Simulation summary

[GGA-PBEsol] molybdenum dinitride (space group P63/mmc), at 10 GPa: cell volume per atom = 9 Å³/atom
[SevenNet-0 (machine-learned potential)] trigonal BaSi2 (space group P-3m1), -0.75% biaxial strain in the (10-10) plane: cell volume per atom = 26 Å³/atom [experimental value: unstrained BaSi2 (P-3m1): volume 25.20 Å³/atom (diffraction)]
[vdW-DF3-opt1] LiAgGa2Te4 (space group I-4), uniaxially strained by +3.6% along [110]: cell volume per atom = 30 Å³/atom
[r²SCAN] ZrNbAl4 (space group F-43m): cell volume per atom = 17 Å³/atom
[vdW-DF3-opt2] MgZn4SSe4 (space group I-4m2), +2% uniaxial strain along [001]: cell volume per atom = 23 Å³/atom
[PET-OMAD-S (machine-learned potential)] AlB2N3 (space group Imm2), at 10 GPa: cell volume per atom = 7 Å³/atom
[HSE12s] Ti6Al2C (space group P-62m): cell volume per atom = 15 Å³/atom
[PET-OMat-S (machine-learned potential)] Al2Ir (space group C2/m): cell volume per atom = 15 Å³/atom
[GGA-PBEsol] Nb4B2SnSe (space group P-6m2): cell volume per atom = 15 Å³/atom
[r²SCAN] YLu3Ag2O4 (space group Amm2): cell volume per atom = 17 Å³/atom
[rev-vdW-DF2] cubic nitrogen dioxide: cell volume per atom = 13 Å³/atom [experimental value: volume 12.94 Å³/atom (100 K, diffraction)]
[AM05] L12 PtCu3, +2.4% (001) biaxial strain: cell volume per atom = 12 Å³/atom